orthorhombic SrSi6N8 [Imm2, no. 44] by G0W0 with spin-orbit coupling → calculated band gap 5.24 eV; vs experiment: band gap 3.6 eV (powder, diffuse reflectance edge)
trigonal Ta12C7 [P31m, no. 157] by DFT-r2SCAN → bulk modulus 271 GPa
ilmenite-type magnesium metagermanate by HSE06 with spin-orbit coupling where it matters, over all directions → electron effective mass 0.36 electron masses
hexagonal ScCu3Ho2O6 [P6_3/mcm, no. 193] by DFT-r2SCAN → volume 14.2 Å³ per atom
Ni4Al3Si5 [R3m] by OFR2 → magnetic moment 0.00 μB per atom
orthorhombic Ta2TiN5 [Cmcm, no. 63] by DFT-r2SCAN → density 7.97 g/cm³, energy above competing phases 240 meV/atom, cohesive energy 6.65 eV/atom, states at Fermi level 0.43 per eV per atom
(01-12)-oriented rhombohedral CuIr surface [R-3m, no. 166], slab: large by DFT-r2SCAN → adsorption energy of H2O by r2SCAN -0.52 eV, adsorption energy of NH3 by r2SCAN -1.12 eV, adsorption energy of H2O less that of NH3 by r2SCAN 0.59 eV
trigonal NiSrTeO6 [P312, no. 149] by r²SCAN+U → bulk modulus 112 GPa